{"compound": "CdAs2", "space_group": "I4_122", "system": "uniaxially strained by +1.6% along [001]", "method": "PET-OMAD-S (machine-learned potential)", "cell volume per atom [Å³ per atom]": 24.8}
{"compound": "GaCa3O", "space_group": "Pm-3m", "method": "r²SCAN+D4", "cell volume per atom [Å³ per atom]": 21.5}
{"compound": "AgMg2BaSi", "space_group": "I4mm", "method": "PET-OMAD-S (machine-learned potential)", "C44 [GPa]": 26.11, "Voigt-Reuss-Hill Poisson ratio ν_VRH": 0.265, "longitudinal sound velocity v_l (polycrystalline) [km/s]": 4.149, "polycrystalline transverse sound velocity [km/s]": 2.347, "Θ_D (elastic) [K]": 267.5}
{"compound": "In2CdGeSbAs3", "space_group": "Cm", "method": "LDA", "cell volume per atom [Å³ per atom]": 27.0}
{"compound": "Ag5Sr", "space_group": "F-43m", "system": "fixed CaAg5 cell", "method": "GGA-PBEsol", "average DOS within approximately ±0.2 eV of the Fermi level [states/eV per atom]": 0.501}
{"compound": "RuBe2H6", "space_group": "Fm-3m", "method": "HSE", "computed bandgap [eV]": 3.32}
{"compound": "TiMgNa2Se4", "space_group": "I-4", "system": "at a pressure of 1 GPa", "method": "GGA-PBEsol", "remark": "doubtful: it relaxed to a cell whose proportions differ from the given one's by over 8%; without LO-TO splitting", "highest phonon wavenumber at q = 0 (without LO–TO splitting) [cm^-1]": 343}
{"compound": "tetragonal TiPbO3", "system": "(110) biaxial strain, ε = +2%", "method": "PET-MAD-S 1.6+D3(BJ) (machine-learned potential)", "remark": "doubtful: it relaxed to a cell whose proportions differ from the given one's by over 8%", "cell volume per atom [Å³ per atom]": 13.0, "experiment": "unstrained TiPbO3 (P4mm): volume 12.68 Å³/atom (298 K, diffraction)"}
{"compound": "CaGeF6", "space_group": "R-3m", "method": "vdW-DF2", "formation enthalpy [eV per atom]": -3.13}
{"compound": "GeTe2", "space_group": "P2_1/c", "system": "at a pressure of 6 GPa", "method": "rVV10", "minimum optical phonon frequency ω_min at the Γ point (imaginary modes negative) [cm^-1]": 16.63}
{"compound": "MgScCo4", "space_group": "F-43m", "method": "r²SCAN", "D_calc [g/cm3]": 6.272, "⟨d_NN⟩ [angstrom]": 2.562, "lattice parameter a [angstrom]": 6.861, "avg. distance from Co to its 6 NNs [angstrom]": 2.426}
{"compound": "AgAl5", "space_group": "P-3m1", "method": "r²SCAN", "ρ_ph(300 K) in the ab plane [μΩ-cm]": 5.051, "c-axis resistivity due to electron-phonon scattering at 300 K [μΩ-cm]": 7.502, "electron-phonon coupling strength λ": 0.439, "electronic MFP λ_e (T = 300 K) [nm]": 15.43}
{"compound": "Al3CuSc2", "space_group": "R-3m", "method": "BEEF-vdW", "cell volume per atom [Å³ per atom]": 17.3}
{"compound": "MoNb", "space_group": "C2/m", "method": "MACE-MPA-0 (machine-learned potential)", "bulk elastic modulus [GPa]": 247}
{"compound": "L12 Pd3V", "method": "GGA-PBEsol", "magnetization M [Bohr magnetons per atom]": 0.30}
{"compound": "Pt2Hf2Ca", "space_group": "I4/mmm", "method": "MS-B86bl", "cell volume per atom [Å³ per atom]": 22.5}
{"compound": "Al2RhRu", "space_group": "P4/mmm", "method": "GGA-PBEsol", "remark": "without LO-TO splitting", "highest phonon wavenumber at q = 0 (without LO–TO splitting) [cm^-1]": 357}
{"compound": "HZnOF", "space_group": "Pnma", "system": "strained +3% in shear between [100] and [010]", "method": "PET-OMat-S (machine-learned potential)", "strain energy per atom [meV atom⁻¹]": 0.771, "shear stress τ [GPa]": 0.795}
{"compound": "Zn3BeS4", "space_group": "P-43m", "method": "HSE", "computed bandgap [eV]": 4.04}
{"compound": "SnCaTe2", "space_group": "P4/mmm", "method": "HSE", "computed lowest direct bandgap [eV]": 0.655}
{"compound": "WTaB", "space_group": "Cmcm", "method": "r²SCAN+SOC", "average DOS within approximately ±0.2 eV of the Fermi level [states/eV per atom]": 0.252}
{"compound": "MgTaPt2", "space_group": "P4/mmm", "method": "GGA-PBEsol", "average DOS within approximately ±0.2 eV of the Fermi level [states/eV per atom]": 0.365, "average v_F [10⁵ m/s]": 6.695, "G_Hill [GPa]": 95.80, "modulus of elasticity (Hill average) [GPa]": 244.3, "C11 [GPa]": 343.0, "C12 [GPa]": 84.18}
{"compound": "HgCu2O4", "space_group": "I4_1/amd", "method": "r²SCAN+D4", "formation enthalpy [eV per atom]": -0.54}
{"compound": "SrMgTl2Cl6", "space_group": "R-3", "method": "HSE", "remark": "doubtful", "harmonic mean of the directional hole effective masses [m_e]": 3.227}
{"compound": "LiLuRuH6", "space_group": "F-43m", "method": "r²SCAN+D3(BJ)-ATM", "remark": "without LO-TO splitting", "highest phonon wavenumber at q = 0 (without LO–TO splitting) [cm^-1]": 1964}
{"compound": "PtSnS2Se2", "space_group": "P-3m1", "system": "(0001) biaxial strain, ε = +2%", "method": "HSE06+D3(BJ)", "cell volume per atom [Å³ per atom]": 21.1}
{"compound": "FePb2O2F2", "space_group": "I4/mmm", "method": "r²SCAN", "cell volume per atom [Å³ per atom]": 15.5}
{"compound": "Ti2Pt2SnSi", "space_group": "P-4m2", "method": "GGA-PBEsol", "Θ_D (elastic) [K]": 335.6}
{"compound": "wurtzite ZnSe", "space_group": "P6_3mc", "system": "(10-10) biaxial strain, ε = -3%", "method": "GGA-PBEsol", "cell volume per atom [Å³ per atom]": 21.7, "experiment": "unstrained ZnSe (P63mc): volume 22.39 Å³/atom (diffraction)"}
{"compound": "Ni2HfMg", "space_group": "Fm-3m", "method": "AM05", "minimum optical phonon frequency ω_min at the Γ point (imaginary modes negative) [cm^-1]": 139.0}
{"compound": "half-Heusler BiRhZr", "system": "(001) biaxial strain, ε = +1%", "method": "HSE", "computed bandgap [eV]": 1.27}
{"compound": "MgO", "system": "+3.6% biaxial strain parallel to (110), zero out-of-plane strain", "method": "GGA-PBEsol", "strain energy per atom [meV atom⁻¹]": 26.74, "mean in-plane stress (negative in compression) [GPa]": 12.45}